DFT results

We ran DFT (r2SCAN) on Sr₂Pt₂Hg [Immm, no. 71] and found that its total magnetic moment per atom is 0.00 μB per atom.
When S3I [C2/m] is calculated with r2SCAN+D4, the total magnetic moment per atom is 0.00 μB per atom.
When PbBe(OH)₄ [P2₁, no. 4] is calculated with r2SCAN+rVV10, the ρ_calc is 5.27 g/cm^3, the formation energy ΔE_cp relative to the most competing phases is 32 meV per atom and the E_coh is 4.25 eV atom⁻¹.
We ran DFT (r2SCAN) on Li₂AgBi [F4̄3m, no. 216] and found that its bulk modulus is 44 GPa.
We ran DFT (PBE) on alpha-FeSO₄ and found that its E_form is -1.20 eV atom⁻¹. Experimentally, FeSO4 (Cmcm) has a formation enthalpy of -928.85 kJ/mol, or -1.6045 eV/atom (298 K).
When Li2CeO3 [C2/m] is calculated with DFT (r2SCAN), the ρ_calc is 4.70 g/cm^3, the formation energy ΔE_cp relative to the most competing phases is 134 meV per atom and the E_coh is 5.32 eV atom⁻¹.
When ZnBe₂MoN₄ [I4̄, no. 82] is calculated with hybrid DFT (HSE06), the calculated direct band gap is 3.28 eV.
We ran DFT (r2SCAN) on YFe3Co2 [Cmmm] and found that its max. atomic moment is 2.79 Bohr magnetons, its magnetization is 1.43 T, its magnitude of the spin polarization at the Fermi level is 54 % and its energy change from FM to the most stable non-FM ordering is 139 meV per magnetic atom.
We ran DFT (r2SCAN) on Lu₂MgHfO₆ [R3, no. 146] and found that its E_form is -3.62 eV atom⁻¹.
We ran hybrid DFT (HSE06) on Cs₅AuSe₂ [Cm, no. 8] and found that its total magnetic moment per atom is 0.00 μB per atom.
We ran DFT (PBE) on TaMnSi [P6̄2m, no. 189] (non-spin-polarized) and found that its bulk modulus is 231 GPa.
When FeCoSi [P3m1] is calculated with DFT (r2SCAN), the ρ_calc is 7.40 g/cm^3, the formation energy ΔE_cp relative to the most competing phases is 25 meV per atom, the E_coh is 5.05 eV atom⁻¹ and the Fermi-level density of states is 0.23 per eV per atom.
We ran DFT (r2SCAN) on GdO(OH) [Pmn2₁, no. 31] and found that its max. atomic moment is 6.87 Bohr magnetons, its magnetization is 0.00 T and its energy change from FM to the most stable non-FM ordering is -4 meV per magnetic atom.
When RbNbWO6 [Ima2] is calculated with DFT (r2SCAN), the total magnetic moment per atom is 0.00 μB per atom.
When NaInF₄ [I4₁/amd, no. 141] is calculated with DFT (r2SCAN), the calculated direct band gap is 4.52 eV.
When Cu2ZnSnS4 [Pc] is calculated with hybrid DFT (HSE06), the calculated direct band gap is 1.36 eV.
When Cs₂As₃ [R3̄c, no. 167] is calculated with r2SCAN+rVV10, the E_form is -0.57 eV atom⁻¹.
When Y₄CoC₂O [P6₃/mmc, no. 194] (non-spin-polarized) is calculated with DFT (r2SCAN), the E_form is -0.91 eV atom⁻¹.
When KClO4 [I-42m] is calculated with DFT (PBE), the E_form is -0.63 eV atom⁻¹. Experimentally, KClO4 (Pnma) has a formation enthalpy of -432.8 kJ/mol (298.15 K, evaluated thermochemical table).
We ran hybrid DFT (HSE06) on AgIn₂PSe₂ [I4̄m2, no. 119] and found that its calculated bandgap is 0.83 eV.
When Mg₅PbBi₂ [R3̄m, no. 166] is calculated with DFT (r2SCAN), the ρ_calc is 5.64 g/cm^3, the formation energy ΔE_cp relative to the most competing phases is 7 meV per atom, the E_coh is 2.25 eV atom⁻¹ and the Fermi-level density of states is 0.03 per eV per atom.
When LiOsBr2F4 [I4/m] is calculated with DFT (r2SCAN), the volume per atom is 19.8 A^3/atom.
We ran PET-MAD, harmonic (on a structure that the potential relaxed and DFT didn't) on KCuMoS₄ [I4̄, no. 82] (element: K) and found that its frequency of the softest zone-centre optic mode with a machine-learning interatomic potential (negative when imaginary) is 7 cm-1, its MLIP highest zone-center phonon frequency without the non-analytical correction is 460 cm-1, its MLIP-predicted frequency of the softest cell-doubling mode (negative for an unstable mode) is -9 cm-1 and its upper limit of the phonon spectrum predicted by an ML potential is 476 cm-1.
We ran r2SCAN+U on LiNiSi2O6 [C2/c] and found that its ρ_calc is 3.67 g/cm^3 and its formation energy ΔE_cp relative to the most competing phases is 63 meV per atom.